crystal & space group & case & functional & mean atomic volume [A^3/atom] & experiment \\
\hline
rock-salt LaP & Fm-3m & - & PBEsol & 27 & volume 27.34 Å³/atom (diffraction) \\
CuAu-type In$_{0.5}$Ga$_{0.5}$P & - & - & PBEsol & 23 & - \\
AlB7N8 & Cm & - & PBE+D3(BJ) & 10 & - \\
ordered HgS$_{0.5}$Se$_{0.5}$ & R3m & - & PBE & 29 & - \\
NbAl2 & Fm-3m & - & revPBE & 21 & - \\
Ba2MnFeO6 & P4/mmm & - & PET-OMat-S (machine-learned potential) & 13 & - \\
RhAgCu4 & Cm & - & PBEsol & 13 & - \\
cubic trivanadium silicide & - & ε$_{biax}$ = +1% in the (111) plane & PBEsol & 13 & unstrained V3Si (Pm-3n): volume 13.15 Å³/atom (diffraction) \\
NbMoN2 & P-6m2 & - & RPBE & 11 & - \\
SnGeSiSe$_{6}$ & P2 & - & PBEsol & 35 & - \\
SnSi7C8 & R3m & -1.5% uniaxial strain along [0001] & PBE & 11 & - \\
In$_{4}$Al$_{2}$B$_{2}$Sb$_{3}$As$_{5}$ & Amm2 & - & MACE-MPA-0 (machine-learned potential) & 26 & - \\